{"compound": "tetragonal Hf4RhAu", "space_group": "#123", "method": "PET-MAD-S 1.6 (machine-learned potential)", "remark": "without LO-TO splitting", "highest Γ-point phonon frequency [cm⁻¹]": 159}
{"compound": "tetragonal CrNi3Zn2", "space_group": "#123", "method": "HSE", "bulk elastic modulus [GPa]": 184}
{"compound": "YTi2N3", "space_group": "P-3m1", "system": "on the lattice of YHf2N3", "method": "r²SCAN", "DOS near EF (about ±0.2 eV) [states/eV per atom]": 0.399}
{"compound": "monoclinic Sr2Ca4TeSe4S", "space_group": "#5", "method": "rev-vdW-DF2", "remark": "doubtful: it includes the strain energy of another functional's geometry", "mixing energy relative to Sr2Ca4TeSe5 and Sr2Ca4TeS5 in the C2 structure [meV per atom]": 2.073}
{"compound": "trigonal SrV2PdO8", "space_group": "#147", "method": "GGA-PBEsol", "directionally averaged hole effective mass (harmonic mean) [mₑ]": 3.208, "G_VRH [GPa]": 29.17, "Young's modulus (Voigt–Reuss–Hill average) [GPa]": 70.23, "elastic stiffness c11 [GPa]": 63.83, "elastic stiffness c12 [GPa]": 7.87}
{"compound": "triclinic Mg3Hf5ZrIn3", "space_group": "#2", "method": "PET-OMAD-S (machine-learned potential)", "formation energy per atom [eV per atom]": -0.11}
{"compound": "Al3BN4", "space_group": "P-43m", "system": "-0.5% biaxial strain in the (110) plane", "method": "r2SCAN+D4", "energy difference ΔE with respect to the unstrained lattice [meV per atom]": 0.779, "mean in-plane stress σ∥ (positive = tensile) [GPa]": -2.735}
{"compound": "tetragonal AgInCl4", "space_group": "#82", "method": "GGA-PBEsol", "wavenumber of the lowest-lying optical phonon at the Brillouin zone centre (negative if imaginary) [cm⁻¹]": 29.33, "mean electronic dielectric constant ε∞": 3.092, "n∞ (orientational average)": 1.758, "optical anisotropy Δn (ne − no)": 0.064}
{"compound": "NiIn2", "space_group": "Fm-3m", "method": "BLYP", "remark": "without LO-TO splitting", "highest Γ-point phonon frequency [cm⁻¹]": 136}
{"compound": "rhombohedral In3Al2As5", "space_group": "#160", "method": "vdW-DF3-opt1", "remark": "doubtful: the gap is so narrow that the bands may be crossed or inverted", "theoretical minimum direct energy gap [eV]": 0.059}
{"compound": "Cs2Pb2O3", "space_group": "I213", "method": "r²SCAN", "formation energy per atom [eV per atom]": -1.40}
{"compound": "Sb3Se2", "space_group": "R-3m", "method": "LDA", "remark": "without LO-TO splitting", "highest Γ-point phonon frequency [cm⁻¹]": 173}
{"compound": "hexagonal Ti3SnN2", "space_group": "#194", "method": "r2SCAN+SOC", "formation energy per atom [eV per atom]": -1.41}
{"compound": "P2S", "space_group": "P21/m", "method": "PET-MAD-S 1.6+D3(BJ) (machine-learned potential)", "ω_max(Γ) of the simulation cell [cm⁻¹]": 469.9}
{"compound": "rhombohedral La2Rh", "space_group": "#166", "system": "-0.8% (0001) biaxial strain", "method": "MS2", "DOS near EF (about ±0.2 eV) [states/eV per atom]": 1.064, "average electron speed at the Fermi level [10⁵ m/s]": 3.390}
{"compound": "tetragonal Ni5SiAs", "space_group": "#123", "system": "uniaxially strained by -1% along [001]", "method": "PET-OMat-S (machine-learned potential)", "wavenumber of the lowest-lying optical phonon at the Brillouin zone centre (negative if imaginary) [cm⁻¹]": 138.8}
{"compound": "rhombohedral CaZnGa2", "space_group": "#166", "method": "r2SCAN-L", "DOS near EF (about ±0.2 eV) [states/eV per atom]": 0.340, "average electron speed at the Fermi level [10⁵ m/s]": 7.431}
{"compound": "tetragonal VCuAu2", "space_group": "#119", "method": "GGA-PBEsol", "remark": "not the ground state", "DOS near EF (about ±0.2 eV) [states/eV per atom]": 1.140, "average electron speed at the Fermi level [10⁵ m/s]": 1.782, "spin polarization ratio near the Fermi energy [%]": 59.14, "G_VRH [GPa]": 50.32, "Young's modulus (Voigt–Reuss–Hill average) [GPa]": 137.1, "elastic stiffness c11 [GPa]": 207.4}
{"compound": "hexagonal Mo4SnGeC2", "space_group": "#187", "method": "r²SCAN", "ρ_calc [g/cm^3]": 8.875, "average nearest-neighbour interatomic distance [Å]": 2.295, "unit-cell edge length a [Å]": 3.175, "cell parameter along the c axis [Å]": 12.84, "mean distance between the tin site and the 12 closest atoms [Å]": 3.062}
{"compound": "tetragonal IrRhPt10", "space_group": "#139", "system": "under an applied pressure of 1.5 GPa", "method": "LDA (VWN)", "DOS near EF (about ±0.4 eV) [states/eV per atom]": 1.475}
{"compound": "pyrite-type GeN2", "space_group": "Pa-3", "method": "r²SCAN", "G_VRH [GPa]": 249.1, "Young's modulus (Voigt–Reuss–Hill average) [GPa]": 573.1, "elastic stiffness c11 [GPa]": 555.0, "elastic stiffness c12 [GPa]": 132.4, "elastic stiffness c44 [GPa]": 278.0}
{"compound": "InLaTe2", "space_group": "R3m", "method": "r²SCAN", "formation energy per atom [eV per atom]": -1.22}
{"compound": "tetragonal NbPd3Zn2", "space_group": "#123", "method": "MACE-MPA-0 (machine-learned potential)", "elastic stiffness c44 [GPa]": 87.66, "Hill-averaged Poisson ratio": 0.321, "longitudinal sound velocity vl (polycrystalline) [km/s]": 4.852, "transverse wave speed cT in a polycrystalline solid [km/s]": 2.493, "θD from the mean sound velocity [K]": 336.3}
{"compound": "tetragonal Hf4PtPd", "space_group": "#123", "system": "uniaxially strained by +1.2% along [001]", "method": "PET-OMAD-S (machine-learned potential)", "wavenumber of the lowest-lying optical phonon at the Brillouin zone centre (negative if imaginary) [cm⁻¹]": 62.02}
{"compound": "tetragonal Cs2PbCl2At2", "space_group": "#139", "system": "uniaxially strained by -2% along [110]", "method": "GGA-PBEsol", "wavenumber of the lowest-lying optical phonon at the Brillouin zone centre (negative if imaginary) [cm⁻¹]": 19.17, "mean electronic dielectric constant ε∞": 4.164, "n∞ (orientational average)": 2.041}
{"compound": "zinc-blende cadmium telluride", "space_group": "#216", "system": "uniaxially strained by +2% along [001]", "method": "LDA", "volume per atom [Å3/atom]": 33.3, "observed": "unstrained CdTe (F-43m): volume 34.01 Å³/atom (diffraction)"}
{"compound": "cubic TiPdZn2", "space_group": "#216", "method": "LDA", "DOS near EF (about ±0.2 eV) [states/eV per atom]": 0.475, "average electron speed at the Fermi level [10⁵ m/s]": 3.092}
{"compound": "TiNiCuSi2", "space_group": "I-4m2", "system": "on the lattice of ZrNiCuSi2", "method": "AM05", "DOS near EF (about ±0.2 eV) [states/eV per atom]": 0.379}
{"compound": "hexagonal TaNi2", "space_group": "#191", "system": "fixed MoNi2 cell", "method": "AM05", "DOS near EF (about ±0.2 eV) [states/eV per atom]": 1.124, "average electron speed at the Fermi level [10⁵ m/s]": 3.742, "largest single-site spin moment (m_max) [μ_B]": 0.000}
{"compound": "tetragonal Hg2SnGeP4", "space_group": "#82", "method": "HISS", "electron effective mass m* [mₑ]": 0.07}
{"compound": "orthorhombic LaNi2PC", "space_group": "#63", "method": "HSE", "DOS near EF (about ±0.2 eV) [states/eV per atom]": 0.547}
{"compound": "cubic SrYIr4", "space_group": "#216", "system": "fixed CaYIr4 cell", "method": "r²SCAN", "remark": "doubtful", "electron-phonon coupling strength λ": 1.909, "electron MFP at room temperature [nm]": 1.466}